Within GGA-PBEsol, calcite calcium carbonate (R-3c) is found to have an a-axis length of 4.994 Å and a c-axis lattice parameter of 16.881 Å. Measurements on it find a = 4.987, c = 17.034 Å (298 K, diffraction).

inverse spinel NiFe2O4 (Imma) was studied in GGA-PBE, where its a-axis length equals 5.892 Å and its c-axis lattice parameter equals 8.287 Å.

Within vdW-DF3-opt2, Heusler Ni2ZrAl is found to have an a-axis length of 6.090 Å. Measurements on Ni2ZrAl (Fm-3m) find a = 6.12 Å.

Within optB86b-vdW, NdAlGe (I41md) is found to have an a-axis length of 4.240 Å and a c-axis lattice parameter of 14.697 Å. When it is measured, a = 4.226, c = 14.604 Å (tetragonal LaPtSi type, 20 K, neutron powder diffraction).

orthorhombic Ba2GdInSe5 (Cmc21) was studied in r²SCAN, where its a-axis length equals 4.317 Å, its lattice parameter b equals 19.116 Å and its c-axis lattice parameter equals 13.470 Å. In experiments on it, a = 4.269, b = 18.79, c = 13.269 Å (153 K, diffraction, on the paper's own axes).

tetragonal BaMn2Sb2 (I4/mmm) was studied in HSEsol, where its a-axis length equals 4.411 Å and its c-axis lattice parameter equals 14.285 Å. Measurements on BaMn2Sb2 (I4/mmm) find a = 4.397, c = 14.33 Å (tetragonal ThCr2Si2-type, single crystal, 300 K, single-crystal XRD).

orthorhombic cerium monosilicide (Pnma) was studied in MS2, where its a-axis length equals 8.244 Å, its lattice parameter b equals 3.904 Å and its c-axis lattice parameter equals 5.909 Å. In experiments on it, a = 8.301, b = 3.966, c = 5.965 Å (295 K, neutron powder diffraction, on the paper's own axes).

Within revPBE, orthorhombic Ga2Sn2S5 (Pna21) is found to have an a-axis length of 12.968 Å, a lattice parameter b of 6.553 Å and a c-axis lattice parameter of 11.220 Å. As measured, it has a = 12.41, b = 6.22, c = 10.88 Å (diffraction, on the paper's own axes).

monoclinic NbS2Cl2 (C2/m) was studied in HSEsol, where its a-axis length equals 6.216 Å, its lattice parameter b equals 10.976 Å, its c-axis lattice parameter equals 7.210 Å and its β equals 110.16 deg. Measurements on it find a = 6.278, b = 11.091, c = 6.693 Å (crystal structure determination, on the paper's own axes).

Within revPBE+D3, tetragonal Sr3Cu2Sc2O5S2 (I4/mmm) is found to have an a-axis length of 4.061 Å and a c-axis lattice parameter of 25.441 Å. In experiments on it, a = 4.07, c = 26.02 Å (powder X-ray diffraction).

Within r²SCAN, olivine-type Mg2GeSe4 is found to have an a-axis length of 13.503 Å, a lattice parameter b of 7.856 Å and a c-axis lattice parameter of 6.341 Å.

NbMn2 (P63/mmc) was studied in BLYP, where its a-axis length equals 4.873 Å and its c-axis lattice parameter equals 8.030 Å. In the lab, it shows a = 4.88, c = 7.98 Å (C14 Laves, MgZn2-type, 100 K, single crystal XRD).

zinc-blende gallium(III) arsenide was studied in r²SCAN, where its a-axis length equals 5.670 Å. Experimentally, GaAs (F-43m) has a = 5.653 Å (cubic zinc blende, XRD peak at bulk reference position).

Within r²SCAN, beta-ferrous sulphate is found to have an a-axis length of 8.704 Å, a lattice parameter b of 6.787 Å and a c-axis lattice parameter of 4.795 Å. In experiments on it, a = 8.704, b = 6.801, c = 4.787 Å (293 K, diffraction, on the paper's own axes).

1T-tin(IV) sulfide was studied in OFR2, where its a-axis length equals 3.655 Å and its c-axis lattice parameter equals 6.103 Å. Measurements on it find a = 3.66 Å (C6 (CdI2 type)).

Within AM05, YbVO4 (I41/amd) is found to have an a-axis length of 7.072 Å and a c-axis lattice parameter of 6.212 Å. As measured, it has a = 7.043, c = 6.247 Å (powder).

cubic barium metal (Im-3m) was studied in r2SCAN+D3, where its a-axis length equals 5.019 Å. Measurements on Ba (Im-3m) find a = 5.025 Å (cI2).

monoclinic K2CuGa3Se6 (C2/c) was studied in r2SCAN+D4, where its a-axis length equals 11.000 Å, its lattice parameter b equals 11.027 Å, its c-axis lattice parameter equals 20.692 Å and its β equals 97.70 deg.

Within GGA-PBEsol, α-pentatantalum trisilicide (I4/mcm) is found to have an a-axis length of 6.503 Å and a c-axis lattice parameter of 11.820 Å. Experiment gives it a = 6.516, c = 11.873 Å (α, Cr5B3 type).

monoclinic disodium trititanate (P21/m) was studied in LDA, where its a-axis length equals 8.403 Å, its lattice parameter b equals 3.746 Å, its c-axis lattice parameter equals 9.004 Å and its β equals 101.79 deg.

Within vdW-DF2, rhombohedral perovskite caesium germanium bromide is found to have an a-axis length of 8.108 Å and a c-axis lattice parameter of 10.339 Å. Experiment gives it a = 7.899, c = 9.998 Å (powder X-ray diffraction).

GdPt (Pnma) was studied in LDA, where its a-axis length equals 6.958 Å, its lattice parameter b equals 4.435 Å and its c-axis lattice parameter equals 5.504 Å. In the lab, it shows a = 7.088, b = 4.499, c = 5.591 Å (polycrystal, diffraction, on the paper's own axes).

Within vdW-DF2, wadeite-type potassium tetrasilicate is found to have an a-axis length of 6.732 Å and a c-axis lattice parameter of 9.689 Å. Experimentally, it has a = 6.612, c = 9.51 Å (high-pressure phase K2SiSi3O9).

MoSi2-type Hf2Cu was studied in optB88-vdW, where its a-axis length equals 3.168 Å and its c-axis lattice parameter equals 11.104 Å. Experimentally, it has a = 3.17, c = 11.133 Å (MoSi2 type).